{"compound": "NbTaC2", "space_group": "R3m", "method": "PBEsol", "mean atomic volume [A^3/atom]": 14}
{"compound": "HfNbC2", "space_group": "#47", "method": "PET-OMat-S (machine-learned potential)", "mean atomic volume [A^3/atom]": 12}
{"compound": "Ni3Sn4", "space_group": "#12", "method": "PET-MAD-S 1.6 (machine-learned potential)", "mean atomic volume [A^3/atom]": 18, "experiment": "volume 17.86 Å³/atom (diffraction)"}
{"compound": "ScAlN2", "space_group": "C2/m", "system": "-1% uniaxial strain along [001]", "method": "PET-OMat-S (machine-learned potential)", "mean atomic volume [A^3/atom]": 10}
{"compound": "Ag2CuSn", "space_group": "#31", "system": "at 20 GPa", "method": "PBEsol", "mean atomic volume [A^3/atom]": 15}
{"compound": "In3GaN3As", "space_group": "#6", "system": "-3.6% uniaxial strain along [100]", "method": "PBEsol", "mean atomic volume [A^3/atom]": 17}
{"compound": "Y5Ni2Bi", "space_group": "#140", "system": "+2.4% biaxial strain in the (001) plane", "method": "PBEsol", "mean atomic volume [A^3/atom]": 24}
{"compound": "GaAlSb2", "space_group": "P-4m2", "method": "PET-OMat-S (machine-learned potential)", "mean atomic volume [A^3/atom]": 30}
{"compound": "CoNiPAs", "space_group": "#25", "system": "at 4 GPa", "method": "r2SCAN", "mean atomic volume [A^3/atom]": 13}
{"compound": "In2GaAs3", "space_group": "P3m1", "method": "PBEsol", "mean atomic volume [A^3/atom]": 26}
{"compound": "NaLi2H3", "space_group": "#164", "system": "-2% uniaxial strain along [11-20]", "method": "PBE", "mean atomic volume [A^3/atom]": 10}
{"compound": "TiSi", "space_group": "Cmmm", "system": "-2.4% uniaxial strain along [001]", "method": "PBE", "mean atomic volume [A^3/atom]": 15}
{"compound": "Ca2ZrSnO6", "space_group": "#123", "method": "WC", "mean atomic volume [A^3/atom]": 14}
{"compound": "Ba2SmPaO6", "space_group": "#225", "method": "PBEsol", "mean atomic volume [A^3/atom]": 17}
{"compound": "K2PbSnCl6", "space_group": "#123", "method": "PBEsol", "mean atomic volume [A^3/atom]": 34}
{"compound": "Ti3NbO8", "space_group": "P2/m", "system": "+3% biaxial strain in the (100) plane", "method": "GFN1-xTB (tight binding)", "mean atomic volume [A^3/atom]": 10}
{"compound": "VWSe5", "space_group": "Pmn21", "system": "at 2.5 GPa", "method": "PET-OMat-S (machine-learned potential)", "mean atomic volume [A^3/atom]": 28}
{"compound": "Si3Ge3N8", "space_group": "#146", "method": "MACE-MPA-0 (machine-learned potential)", "mean atomic volume [A^3/atom]": 11}
{"compound": "SnMgO2", "space_group": "#99", "method": "PBE+D3(BJ)", "mean atomic volume [A^3/atom]": 17}
{"compound": "Hf3Si3N8", "space_group": "#166", "method": "PBEsol", "mean atomic volume [A^3/atom]": 11}
{"compound": "Ge5Si3", "space_group": "#156", "system": "-1.2% biaxial strain in the (0001) plane", "method": "PET-OMat-S (machine-learned potential)", "mean atomic volume [A^3/atom]": 22}
{"compound": "Be2Pd3", "space_group": "Fmmm", "method": "PET-OMAD-S (machine-learned potential)", "mean atomic volume [A^3/atom]": 12}
{"compound": "MnPTe3", "space_group": "#12", "method": "rev-vdW-DF2", "mean atomic volume [A^3/atom]": 26}
{"compound": "NiO", "space_group": "#136", "method": "rigid-ion Morse (force field)", "mean atomic volume [A^3/atom]": 12, "experiment": "NiO (Fm-3m): volume 9.08 Å³/atom (diffraction)"}
{"compound": "bridgmanite (MgSiO3)", "space_group": "Pnma", "method": "SevenNet-0 (machine-learned potential)", "mean atomic volume [A^3/atom]": 8, "experiment": "volume 8.13 Å³/atom (diffraction)"}
{"compound": "BiPd", "space_group": "Cmc21", "method": "PBE", "mean atomic volume [A^3/atom]": 22, "experiment": "volume 20.90 Å³/atom (diffraction)"}
{"compound": "TiSiO4", "space_group": "#216", "method": "PBEsol", "mean atomic volume [A^3/atom]": 21}
{"compound": "InGa2AlAs4", "space_group": "#8", "system": "+1.5% uniaxial strain along [001]", "method": "PET-OMat-S (machine-learned potential)", "mean atomic volume [A^3/atom]": 25}
{"compound": "ThMoB4", "space_group": "#65", "method": "SevenNet-0 (machine-learned potential)", "mean atomic volume [A^3/atom]": 11, "experiment": "volume 11.35 Å³/atom (diffraction)"}
{"compound": "AgAlSeTe", "space_group": "#9", "method": "PET-OMAD-S (machine-learned potential)", "mean atomic volume [A^3/atom]": 27}
{"compound": "Ni3CoAl6", "space_group": "#156", "method": "PET-OMat-S (machine-learned potential)", "mean atomic volume [A^3/atom]": 14}
{"compound": "Mg2SnTiO6", "space_group": "#123", "method": "rigid-ion Morse (force field)", "mean atomic volume [A^3/atom]": 12}